Simulation summary

When monoclinic Br4InKTl2 [P2/m, No. 10] ((100) plane strained biaxially by -0.8%) is calculated with DFT-r2SCAN, the mean atomic volume is 36.6 Å3/atom.

We ran DFT (LDA) on rhombohedral GeSi3Sn6 [R3m, No. 160] (-1% uniaxial strain parallel to [11-20]) and found that its mean atomic volume is 27.3 Å3/atom.

When hexagonal Ga2STe [P6_3mc, No. 186] ((0001) plane strained biaxially by +1.6%) is calculated with HSE06+D3, the mean atomic volume is 27.4 Å3/atom.

When rhombohedral AlGaIn2N4 [R3m, No. 160] is calculated with PET-OMAD-S+D3(BJ) (machine-learned potential), the mean atomic volume is 12.9 Å3/atom.

When TaNbWMo [I4/mmm] (-1% biaxial strain in the (001) plane) is calculated with DFT-PBEsol, the mean atomic volume is 16.2 Å3/atom.

Measurements on unstrained Si (Ia-3) find a volume of 18.26 Å³/atom (diffraction). We ran DFT-r2SCAN on BC8 silicon ((110) plane strained biaxially by +1.5%) and found that its mean atomic volume is 18.8 Å3/atom.

We ran PET-OMAD-S (machine-learned potential) on chalcopyrite zinc silicon phosphide ((100) plane strained biaxially by +1%) and found that its mean atomic volume is 18.9 Å3/atom.

We ran DFT-PBEsol on ZrSe [P63/mmc] and found that its mean atomic volume is 19.3 Å3/atom.

We ran DFT-r2SCAN on orthorhombic GeO2SiSr6 [Imm2, No. 44] (at a pressure of 1 GPa) and found that its mean atomic volume is 25.2 Å3/atom.

We ran WC on RuGa2 [Fddd] (+0.75% biaxial strain in the (001) plane) and found that its mean atomic volume is 14.2 Å3/atom.

We ran DFT-r2SCAN on tetragonal Co2MgMn [P4/mmm, No. 123] and found that its mean atomic volume is 12.5 Å3/atom.

We ran WC on IrNiCuAl [F-43m] and found that its mean atomic volume is 12.4 Å3/atom.

As measured, unstrained HfPt3 (P63/mmc) has a volume of 15.83 Å³/atom (diffraction). We ran SevenNet-0 (machine-learned potential) on L12 HfPt3 ((001) plane strained biaxially by -0.75%) and found that its mean atomic volume is 16.3 Å3/atom.

When monoclinic AlAs3GaIn2P [Cm, No. 8] is calculated with SCAN+rVV10, the mean atomic volume is 24.5 Å3/atom.

We ran PET-OMAD-S (machine-learned potential) on hexagonal barium oxide (BaO) [P6_3/mmc, No. 194] (at a pressure of 4 GPa) and found that its mean atomic volume is 23.0 Å3/atom.

When monoclinic Au2InSb [Pm, No. 6] (-0.75% uniaxial strain parallel to [010]) is calculated with DFT-PBEsol, the mean atomic volume is 21.4 Å3/atom.